DFT (r2SCAN) predicts that cubic Laves phase Pd<sub>2</sub>Ca (r2SCAN-optimized geometry) has a product ρλ of resistivity and mean free path (constant mean free path) of 16.0 ×10⁻¹⁶ Ω m².
r²SCAN+rVV10 predicts that hydroxylated m-HfO<sub>2</sub>(001) (7.6 bridging OH/nm²) after adsorption of 1.9 HF/nm² (cell area 1.05 nm²) has a shift of the vacuum level from the unmodified surface (against the potential deep in the slab) of -0.20 eV.
HSE06 + one-dimensional multiphonon theory predicts that a Ca-on-Al substitution in wurtzite AlN (total spin moment of 1 μB in the 0 charge state and 0 μB in the -1 charge state) (remark: the carrier changes its orbital on the way; from an extrapolated curve; near or past the s-wave limit, so it only shows fast capture; depends on where the coupling is taken; such values missed their lab check badly, and real capture can be far faster) has a direct multiphonon capture cross-section at 300 K (hole capture at charge -1) of 3.1e-14 cm², a direct multiphonon capture cross-section at 150 K (hole capture at charge -1) of 5.7e-14 cm², a direct multiphonon capture cross-section at 450 K (hole capture at charge -1) of 2.3e-14 cm², a direct multiphonon capture coefficient at 300 K (hole capture at charge -1) of 2.9e-07 cm³/s and an activation energy of the capture cross-section near 300 K (hole capture at charge -1) of -0.02 eV.
Experimentally, IrLaSi3 (I4mm) has a = 4.278, c = 9.831 Å (BaNiSn3-type tetragonal, 300 K, powder neutron diffraction). DFT (r2SCAN) predicts that IrLaSi<sub>3</sub> (I4mm) has a lattice constant a of 4.287 Å and a lattice constant c of 9.874 Å.